{"compound": "Bi₄Al₃GaO₁₂", "space_group": "P1̄", "method": "HSE06", "average volume per atom [Å³ per atom]": 11.0}
{"compound": "Au₃Cu", "space_group": "I4/mmm", "method": "optB88-vdW", "average volume per atom [Å³ per atom]": 16.6, "experimental value": "Au3Cu (Pm-3m): volume 17.07 Å³/atom (diffraction)"}
{"compound": "CsLiSe", "space_group": "P4/nmm", "method": "rSCAN", "remark": "without LO-TO splitting", "ω_max(Γ) [1/cm]": 347}
{"compound": "Cu₂ZnI₄", "space_group": "I4̄2m", "system": "-1% axial strain in the [100] direction", "method": "DD-RSH-CAM", "theoretical band gap [eV]": 4.14, "experimental value": "Cu2ZnI4 (I-42m): band gap 3.1 eV (film, optical absorption)"}
{"compound": "Al₂Rh", "space_group": "C2/m", "method": "PBEsol", "EPC constant λ": 0.754, "300 K electron mean free path [nm]": 5.066}
{"compound": "MgCdPt₂O₆", "space_group": "R3", "method": "AM05", "theoretical direct band gap [eV]": 0.928}
{"compound": "Ba₂RuInO₆", "space_group": "Fm3̄m", "method": "LDA", "remark": "not the ground state", "maximum site-projected spin moment [Bohr magnetons]": 1.765}
{"compound": "CuSn₂As₃", "space_group": "Cc", "method": "r2SCAN", "enthalpy of formation [eV per atom]": -0.11}
{"compound": "KNa2POS3", "space_group": "Cm", "method": "PBEsol", "average volume per atom [Å³ per atom]": 21.7}
{"compound": "KNaMg₂Bi₂", "space_group": "P4mm", "method": "vdW-DF2", "enthalpy of formation [eV per atom]": -0.49}
{"compound": "Cs₂GeCl₅Br", "space_group": "I4mm", "method": "vdW-DF2", "bulk modulus B0 [GPa]": 15}
{"compound": "Ba2NiSeO6", "space_group": "Fm-3m", "method": "PBEsol+DMFT", "remark": "not the ground state", "max. long-lived d moment (PM state) [Bohr magnetons]": 1.805, "largest instantaneous d-electron local moment [Bohr magnetons]": 1.863}
{"compound": "AgGaSe₂O₈", "space_group": "C2/m", "system": "under biaxial strain of -2% in the (001) plane", "method": "r²SCAN+D3(BJ)-ATM", "elastic strain energy [meV/atom]": 4.987, "direction-averaged in-plane stress σip (positive for tension) [GPa]": -3.124}
{"compound": "Ni₂AuCu", "space_group": "P4/mmm", "method": "EAM (force field)", "remark": "without LO-TO splitting", "ω_max(Γ) [1/cm]": 244}
{"compound": "RuCuBi₂O₆", "space_group": "R3", "system": "at 4 GPa", "method": "PBEsol", "remark": "not the ground state", "spin polarization near the Fermi level [%]": -8.40, "maximum site-projected spin moment [Bohr magnetons]": 1.047}
{"compound": "KBTiO₄", "space_group": "I4̄", "method": "PET-OMat-S (machine-learned potential)", "remark": "doubtful: the cell is unstable against strain in DFT", "bulk modulus B0 [GPa]": 55}
{"compound": "Be₂Ge₂PBiAs₂", "space_group": "C2", "method": "r2SCAN", "mean As–neighbor distance (4 nearest neighbors) [angstrom]": 2.374, "mean Bi–neighbor distance (4 nearest neighbors) [angstrom]": 2.582}
{"compound": "VGaF6", "space_group": "R-3", "method": "HSE06", "theoretical band gap [eV]": 3.72}
{"compound": "RuIn₃", "space_group": "P4₂/mnm", "system": "[110] axis strained by +2.4%, remaining dimensions unchanged", "method": "PBEsol", "elastic strain energy [meV/atom]": 6.689, "longitudinal stress in uniaxial tension (+) or compression (−) [GPa]": 3.933}
{"compound": "MoGeSi", "space_group": "Imm2", "system": "on the lattice of TiGeSi", "method": "WC", "density of states N(E) averaged over approximately EF ± 0.2 eV [states/eV per atom]": 0.366, "Fermi velocity averaged over the Fermi surface [10⁵ m/s]": 4.648}
{"compound": "sodium monosilicide", "space_group": "P3m1", "method": "LDA", "average volume per atom [Å³ per atom]": 24.8, "experimental value": "NaSi (C2/c): volume 24.23 Å³/atom (293 K, diffraction)"}
{"compound": "1T-HfSe2", "space_group": "P-3m1", "system": "at 3 GPa", "method": "r²SCAN+D3(BJ)", "lowest zone-center optical phonon frequency (negative if imaginary) [1/cm]": 113.2}
{"compound": "MgHg₂SeTe₂", "space_group": "P3m1", "method": "r2SCAN", "ρ_calc [g/cm^3]": 6.388, "average nearest-neighbor distance ⟨dNN⟩ [angstrom]": 2.739, "lattice parameter a [angstrom]": 4.541, "lattice constant c [angstrom]": 11.06, "⟨dNN⟩ (Mg site, 4-fold coordination) [angstrom]": 2.783}
{"compound": "hafnium diantimonide", "space_group": "I4/mcm", "method": "HSE06", "density of states N(E) averaged over approximately EF ± 0.2 eV [states/eV per atom]": 0.154, "arithmetic mean of the Voigt and Reuss shear moduli [GPa]": 52.70, "Young's modulus E in the Hill approximation [GPa]": 134.3, "elastic stiffness c11 [GPa]": 198.2, "elastic stiffness c12 [GPa]": 55.21, "elastic stiffness c13 [GPa]": 63.52}